PET-OMat-S (machine-learned potential) run on monoclinic W4Ta (C2/m) finished: Voigt–Reuss–Hill shear modulus = 113.4 GPa, E_VRH = 298.8 GPa, polycrystalline Poisson's ratio ν (Hill average) = 0.318, polycrystalline longitudinal elastic wave velocity vl = 4.799 km s⁻¹, vt (polycrystal) = 2.480 km s⁻¹, Debye temperature derived from elastic moduli = 324.6 K [lab value: Ta0.20W0.80 (alloy, A2 (bcc), Im-3m): Debye temperature = 354 K (calorimetric, low-temperature limit); Ta0.2W0.8 (alloy, Im-3m): Young's modulus = 321 GPa (polycrystal, powder metallurgy, read from smoothed curve)]
MACE-MPA-0 (machine-learned potential) run on orthorhombic HfSiO4 (Cmmm) finished: Voigt–Reuss–Hill shear modulus = 129.8 GPa, E_VRH = 327.8 GPa [lab value: HfSiO4 (I41/amd): Young's modulus = 297 GPa (powder, nanoindentation)]
MACE-MPA-0 (machine-learned potential) run on cubic perovskite MnSrO3, at 4.5 gigapascals finished: Voigt–Reuss–Hill shear modulus = 93.58 GPa, E_VRH = 231.3 GPa, elastic constant C11 = 259.8 GPa, elastic constant C12 = 88.88 GPa, elastic constant C44 = 99.44 GPa, polycrystalline Poisson's ratio ν (Hill average) = 0.236
MACE-MPA-0 (machine-learned potential) run on cubic SrCs3 (Pm-3m), lattice fixed to that of Rb3Sr finished: Voigt–Reuss–Hill shear modulus = 1.97 GPa, E_VRH = 4.90 GPa, elastic constant C11 = 4.72 GPa, elastic constant C12 = 2.43 GPa, elastic constant C44 = 2.83 GPa, polycrystalline Poisson's ratio ν (Hill average) = 0.244